First-principles data

1. SrMg2P2 (P-3m1): GW (G₀W₀@PBE) theoretical smallest direct gap 2.975 eV
2. Cd2Cl3Br (P3m1): HSE06@PBE theoretical band gap 4.00 eV
3. ReTe2 (Pa-3): LAK net moment 0.34 μB/atom
4. Li3VO4 (Pmn21), [010] axis strained uniaxially by -0.8%: DFT (PBE) static permittivity 6.9; vs measured: unstrained Li3VO4 (Pmn21): static permittivity 6.65 (powder, microwave dielectric measurement)
5. Ge5Si (P3m1), 0.5 GPa: DFT (PBEsol) change in volume -0.669 %
6. TaWMo2Se8 (P3m1): GFN1-xTB (tight binding) (remark: doubtful: it relaxed to a cell whose proportions differ from the given one's by over 8%) volume 19.3 Å³/atom
7. ordered In0.2Ga0.4Al0.4As (I-4m2): DFT (PBEsol) hole mass (harmonic mean over directions) 0.113 m_e
8. SnZnO2 (P4mm): SevenNet-l3i5+D3(BJ) (machine-learned potential) volume 16.4 Å³/atom
9. ordered Zr0.5Ti0.5Si (Pmmm), 4 GPa: DFT (PBEsol) volume 15.4 Å³/atom
10. 36R-ZnS (R3m): PET-OMat-S (machine-learned potential) volume 20.2 Å³/atom; vs measured: ZnS (P63mc): volume 19.81 Å³/atom (diffraction)
11. Cu2WS2Se2, sheet, -0.8% biaxial strain in its plane: DFT (PBE) theoretical band gap 1.42 eV
12. WC-type NbN: DFT (PBE) (remark: without LO-TO splitting) top optical phonon 521 cm-1
13. La (Im-3m): DFT (r2SCAN) volume 38.5 Å³/atom; vs measured: La (Fm-3m): volume 37.30 Å³/atom (diffraction)
14. LuAlO3 (R3c), +1.6% equibiaxial strain in (0001): LAK mean electron mass 0.39 m_e
15. LaYAl2O6 (I-42m), -3% biaxial strain in the (001) plane, other dimensions held: DFT (PBE) theoretical band gap 3.56 eV
16. SiO2 (C2): DFT (r2SCAN) (remark: doubtful: it includes the strain energy of another functional's geometry) energy of formation -3.00 eV/atom; vs measured: SiO2 (cristobalite): formation enthalpy -909.5 kJ/mol (298 K)